First-principles data

crystal  space group  system  method  remark  result  experimental value
Li$_4$Ca$_3$Si$_2$N$_6$  C2/m  P dopant on a N site (4-fold site), site fraction 1/12  HISS  -  theoretical largest E$_g$ near the Fermi energy 3.758 eV; theoretical E$_{LUMO}$ − E$_{HOMO}$ 3.758 eV  -
MgAgCl$_3$  R$\bar{3}$  neutral Ag monovacancy, 40-atom supercell  HSE  -  theoretical largest E$_g$ near the Fermi energy 4.164 eV; theoretical E$_{LUMO}$ − E$_{HOMO}$ 0.359 eV; total spin moment per cell 1 μB; highest spin moment of any atom 0.301 μB  -
MgZn$_5$SeTe$_5$  P3m1  Au dopant on a Mg site, site fraction 1/4  HSE  -  theoretical largest E$_g$ near the Fermi energy 2.071 eV; theoretical E$_{LUMO}$ − E$_{HOMO}$ 0.000 eV  -
Ag$_2$SnTe$_3$  Cc  neutral Sn interstitial, 36-atom supercell  r2SCANh  -  theoretical largest E$_g$ near the Fermi energy 0.750 eV; theoretical E$_{LUMO}$ − E$_{HOMO}$ 0.750 eV  undoped Ag2SnTe3 (phase not stated): band gap = 0.08 eV (electrical)
Pb$_3$SnSe$_2$Te$_2$  P4mm  -  HSE  -  theoretical largest E$_g$ near the Fermi energy 0.301 eV; theoretical E$_{LUMO}$ − E$_{HOMO}$ 0.301 eV  -
InGaZnO$_4$  R3m  Re dopant on a Zn site, site fraction 1/4  r²SCAN  -  theoretical largest E$_g$ near the Fermi energy 1.928 eV; theoretical E$_{LUMO}$ − E$_{HOMO}$ 0.000 eV  undoped InGaZnO4 (phase not stated): band gap = 3.4 eV
CrF$_5$  Pbcm  O dopant on a F site (site 3 of 4), site fraction 1/20  HSE  doubtful  theoretical largest E$_g$ near the Fermi energy 2.964 eV  -
In5GaP4As2  P-4m2  -  HSE  -  theoretical largest E$_g$ near the Fermi energy 1.045 eV; theoretical E$_{LUMO}$ − E$_{HOMO}$ 1.045 eV  -
SrSnO$_3$  C222$_1$  -  GW (G₀W₀@r2SCAN)  -  theoretical largest E$_g$ near the Fermi energy 4.086 eV; theoretical E$_{LUMO}$ − E$_{HOMO}$ 4.086 eV  SrSnO3 (Pnma): band gap = 3.9 eV (powder, 295 K, UV-Vis-NIR reflectance)
HfVF$_6$  Fm$\bar{3}$m  Ti dopant on a vanadium site, site fraction 1/4  r2SCAN+rVV10  -  theoretical largest E$_g$ near the Fermi energy 1.167 eV  -
MgLa$_2$CoO$_6$  R$\bar{3}$  Rh dopant on a Co site, site fraction 1/4  HSE  doubtful: the cell isn't fully relaxed  theoretical largest E$_g$ near the Fermi energy 1.599 eV; theoretical E$_{LUMO}$ − E$_{HOMO}$ 1.599 eV; total spin moment per cell 4 μB; highest spin moment of any atom 1.012 μB  -
Cd$_5$Zn$_3$Se$_6$Te$_2$  R3m  neutral Se monovacancy (site 6 of 6), 48-atom supercell  HSEsol  -  theoretical largest E$_g$ near the Fermi energy 0.489 eV; theoretical E$_{LUMO}$ − E$_{HOMO}$ 0.489 eV  -
CaOF  C2/m  N dopant on an O site, site fraction 1/8  HSE  -  theoretical largest E$_g$ near the Fermi energy 2.527 eV; theoretical E$_{LUMO}$ − E$_{HOMO}$ 2.527 eV; total spin moment per cell 1 μB; highest spin moment of any atom 0.380 μB  -
BeCd3Se4  P-43m  -  r2SCANh  -  theoretical largest E$_g$ near the Fermi energy 2.183 eV; theoretical E$_{LUMO}$ − E$_{HOMO}$ 2.183 eV  -
Li2In2STe3  C2  neutral In vacancy, 32-atom cell  GW (G₀W₀@r2SCAN)  -  theoretical largest E$_g$ near the Fermi energy 1.205 eV; theoretical E$_{LUMO}$ − E$_{HOMO}$ 1.205 eV  -
Na2ScCrSe4  P2/m, #10  As_Se (next to 1 Cr, 3 Na and 2 Sc), on 1 of 16 sublattice sites  evGW@r2SCAN  doubtful  theoretical largest E$_g$ near the Fermi energy 1.066 eV; theoretical E$_{LUMO}$ − E$_{HOMO}$ 1.066 eV  -